{"formula": "GaAlO3", "sg": "P21", "case": "N substituting for O (next to 1 Al and 2 Ga), 16.7% N", "xc": "HSE06@PBE", "remark": "doubtful", "calculated largest spacing between adjacent energy levels near the Fermi level [eV]": 2.672, "measured": "GaAlO3 (alloy, R-3c): band gap 6.45 eV (film, XPS energy-loss onset)"}
{"formula": "monoclinic YSc5N6", "sg": "#10", "case": "Al-on-Sc substitution (site 1 of 3), 1 in 10", "xc": "PBEsol", "cell parameter a [angstrom]": 5.534, "b-axis length [angstrom]": 3.191, "c-axis length [angstrom]": 7.809, "average bond length at the dopant site (6 nearest neighbors) [angstrom]": 2.174, "volume change per atom [%]": -1.856}
{"formula": "(0 0 1)-oriented rutile RuO2 surface", "case": "4.6 Å film", "xc": "PBE+D2", "DOS near E_F (about ±0.2 eV) [states/eV per atom]": 0.658}
{"formula": "monoclinic Mg2Zn4S3Te3", "sg": "#8", "xc": "r2SCAN", "V/N [Å³/atom]": 25}
{"formula": "Hf2ZrVTiN5", "sg": "Imm2", "xc": "PET-OMat-S (machine-learned potential)", "isotropic shear modulus μ (Hill approximation) [GPa]": 98.10, "Hill Young's modulus E_H [GPa]": 259.2, "Γ-point frequency of the computational cell's topmost phonon branch [cm⁻¹]": 559.2, "energy relative to the composition-weighted average of Hf2Zr2TiN5 and Hf2V2TiN5 in their Immm forms [meV/atom]": 6.192, "Poisson's ratio ν_H in the Hill approximation": 0.321, "longitudinal wave velocity of the polycrystalline aggregate [km/s]": 6.297}
{"formula": "tetragonal PbTiO3", "sg": "P4mm", "case": "Ta substituting for Ti, 16.7% Ta", "xc": "PBE", "remark": "doubtful", "cell spin magnetic moment [μB]": 0.258, "maximum local spin moment [μB]": 0.067}
{"formula": "monoclinic FeCo2Ni2", "sg": "#12", "xc": "MEAM (force field)", "V/N [Å³/atom]": 11}
{"formula": "rhombohedral InSbSTe2", "sg": "#160", "case": "sheet, 1 layer", "xc": "PBEsol+D3", "remark": "doubtful", "ionisation energy [eV]": 5.3}
{"formula": "Al5PAs3Sb", "sg": "R3m", "case": "(11-20) surface, 4.0 Å film", "xc": "LDA", "E_vac − E_CBM [eV]": 3.7}
{"formula": "InGaAlAs3", "case": "(010) film, about 10 Å thick ({100} on the underlying tetragonal axes)", "xc": "r2SCAN", "ionisation energy [eV]": 5.2}
{"formula": "Zr2TeSSe2", "case": "sheet", "xc": "RPBE", "remark": "doubtful", "work function φ [eV]": 5.0}
{"formula": "MgSnO2", "sg": "P21/m", "xc": "PBEsol", "minimum atomic pair distance r_min [angstrom]": 1.993}
{"formula": "orthorhombic HfWO5", "sg": "#26", "case": "P-on-O substitution (site 1 of 5), 10% P", "xc": "PBEsol", "remark": "doubtful", "c-axis length [angstrom]": 11.94, "volume change per atom [%]": -0.839}
{"formula": "orthorhombic ordered Sc0.75Al0.25N", "sg": "#65", "case": "Ge-on-N substitution (next to 1 Al and 5 Sc), 1 in 16", "xc": "r2SCAN", "calculated E_gap (HOMO-LUMO) [eV]": 0.000}
{"formula": "hexagonal TaWTe4", "sg": "#187", "xc": "optB88-vdW", "elastic tensor component C33 [GPa]": 41.76, "elastic tensor component C44 [GPa]": 11.10}
{"formula": "shandite-type Ni3Sn2S2", "sg": "R-3m", "case": "Te substituting for S, 1 in 8", "xc": "PBEsol", "cell parameter a [angstrom]": 5.433, "c-axis length [angstrom]": 13.28, "volume change per atom [%]": 2.241}
{"formula": "CoMoS2Se2", "sg": "Cm", "case": "sheet, 2 layers", "xc": "r2SCAN+rVV10", "calculated E_gap [eV]": 0.0}
{"formula": "(0 0 1)-oriented orthorhombic CoFe surface", "sg": "#67", "case": "7.9 Å film", "xc": "PBEsol", "specific surface energy [J/m²]": 2.9}
{"formula": "trigonal In9Ga3Se9TeS2", "sg": "#157", "xc": "PBE+D3(BJ)", "harmonic average of the effective mass of holes over crystal directions [m0]": 0.142, "energy relative to the composition-weighted average of In3GaSe3S and In3GaSe3Te in their P3m1 forms [meV/atom]": -3.989}
{"formula": "orthorhombic ordered Zr0.5Ti0.5NCl", "sg": "#25", "case": "sheet, 3 layers", "xc": "PBE", "remark": "doubtful", "E_vac − E_CBM [eV]": 5.4}
{"formula": "tetragonal WO3", "sg": "#130", "xc": "PBEsol", "V/N [Å³/atom]": 13, "measured": "volume 13.74 Å³/atom (diffraction)"}
{"formula": "ilmenite NiTiO3", "sg": "R-3", "case": "(0001) surface, 4.6 Å film", "xc": "PBEsol+U", "E_vac − E_CBM [eV]": 1.6}
{"formula": "(0 0 1)-oriented rock-salt ZrN surface", "case": "11.4 Å film", "xc": "r2SCAN", "DOS near E_F (about ±0.2 eV) [states/eV per atom]": 0.339}
{"formula": "Si7C3Ge4", "sg": "Imm2", "xc": "PBEsol", "DOS near E_F (about ±0.4 eV) [states/eV per atom]": 0.121}